First-principles data

DFT (r2SCAN) run on InGa4AlSb6 (P3m1) finished: cell volume per atom = 30.0 Å3/atom
r2SCAN+D3(BJ) run on ordered WS0.75Se1.25 (Cm), Cm-ordered, unlike-pair fraction 50% finished: cell volume per atom = 19.6 Å3/atom
PBE+D3(BJ) run on AlB5P6 (Amm2), pressure: 0.5 GPa finished: cell volume per atom = 16.0 Å3/atom
PET-MAD-S 1.6 (machine-learned potential) run on intermetallic Ti2WMoAl12 (I4/mmm) finished: cell volume per atom = 15.1 Å3/atom
rigid-ion Morse (force field) run on ScAlO3 (scandium aluminum oxide) (C2/m), (001) plane strained biaxially by +1.5% finished: cell volume per atom = 11.1 Å3/atom [measured: unstrained ScAlO3 (Pnma): volume 9.30 Å³/atom (293 K, diffraction)]
rigid-ion Morse (force field) run on SnGeSi2O8 (P1), +1.5% uniaxial strain along [001] (remark: doubtful) finished: cell volume per atom = 20.4 Å3/atom
DFT (r2SCAN) run on TaN (tantalum nitride) (P63mc) finished: cell volume per atom = 12.9 Å3/atom [measured: TaN (P6/mmm): volume 11.31 Å³/atom (diffraction)]
PBE+D3(BJ) run on GaTaAs2Br2 (Pm), pressure: 1.5 GPa finished: cell volume per atom = 22.0 Å3/atom
DFT-PBE run on CsGeI2Br (Pmmm) finished: cell volume per atom = 40.7 Å3/atom
rSCAN run on zinc-blende SnC (F-43m) finished: cell volume per atom = 16.1 Å3/atom
MACE-MPA-0 (machine-learned potential) run on Ca2Cd2O3S (P4/mmm) finished: cell volume per atom = 16.3 Å3/atom
DFT (r2SCAN) run on ordered W0.875Mo0.125 (C2/m), (001) plane strained biaxially by -2.4% finished: cell volume per atom = 15.4 Å3/atom
DFT-PBE run on Lu2CoNi2B6 (lutetium cobalt nickel boride) (Cmmm) finished: cell volume per atom = 10.1 Å3/atom
optB86b-vdW run on PbSn2SSe2 (P-3m1) finished: cell volume per atom = 26.8 Å3/atom
DFT-PBE run on ScGa5N6 (P3m1) finished: cell volume per atom = 12.3 Å3/atom
PBEsol+D3 run on RbSO2F (P21/m) finished: cell volume per atom = 17.7 Å3/atom [measured: volume 19.16 Å³/atom (diffraction)]
MACE-MPA-0 (machine-learned potential) run on IrPdSi2 (iridium palladium silicide) (Pmn21) finished: cell volume per atom = 14.7 Å3/atom
DFT (r2SCAN) run on intermetallic ThPd (Pnma), (001) plane strained biaxially by +1.5% finished: cell volume per atom = 24.6 Å3/atom [measured: unstrained ThPd (Pnma): volume 24.25 Å³/atom (diffraction)]
PET-MAD-S 1.6 (machine-learned potential) run on Na2AgBi3S6 (sodium silver bismuth sulfide) (C2/m), (001) plane strained biaxially by +1% finished: cell volume per atom = 23.6 Å3/atom
DFT-PBE run on InPS4 (I-4), (001) plane strained biaxially by -1% finished: cell volume per atom = 25.8 Å3/atom [measured: unstrained InPS4 (I-4): volume 23.87 Å³/atom (diffraction)]
SevenNet-0+D3(BJ) (machine-learned potential) run on InScO3 (C2/m) finished: cell volume per atom = 12.8 Å3/atom
PBE+D3(BJ) run on PbSi4C7 (P-6), pressure: 3 GPa finished: cell volume per atom = 12.6 Å3/atom
vdW-DF-C09 run on KLaSiS4 (P21/m) finished: cell volume per atom = 24.4 Å3/atom
rev-vdW-DF2 run on ordered TiSi0.5Ge0.5 (Pmmm) finished: cell volume per atom = 15.3 Å3/atom
PET-OMAD-S (machine-learned potential) run on Hf2TiMoC4 (hafnium titanium molybdenum carbide) (C2/m), uniaxial strain ε = -1% along [010] finished: cell volume per atom = 11.0 Å3/atom
DFT-PBEsol run on ordered Sn0.5Ge0.5N (Ima2), (001) plane strained biaxially by +0.5% finished: cell volume per atom = 13.9 Å3/atom
PET-OMat-S (machine-learned potential) run on In2B2P3As (Pmm2), (100) plane strained biaxially by +0.75% finished: cell volume per atom = 18.8 Å3/atom
rigid-ion Morse (force field) run on Mg2ZnO3 (magnesium zinc oxide) (C2/m), (001) plane strained biaxially by -1.5% finished: cell volume per atom = 9.2 Å3/atom
PET-OMAD-S (machine-learned potential) run on ZrMoC2 (P4/mmm), -1.5% biaxial strain in the (001) plane finished: cell volume per atom = 11.0 Å3/atom
DFT-PBEsol run on FeCo2Si6 (iron cobalt silicide) (P-3m1), uniaxial strain ε = +2% along [0001] finished: cell volume per atom = 12.7 Å3/atom
DFT-PBEsol run on intermetallic Ni3Ag3GaBi (Pmm2), pressure: 10 GPa finished: cell volume per atom = 14.3 Å3/atom
MACE-MPA-0+D3(BJ) (machine-learned potential) run on La2Si2O7 (Fd-3m) finished: cell volume per atom = 11.3 Å3/atom [measured: La2Si2O7 (P-1): volume 13.17 Å³/atom (diffraction)]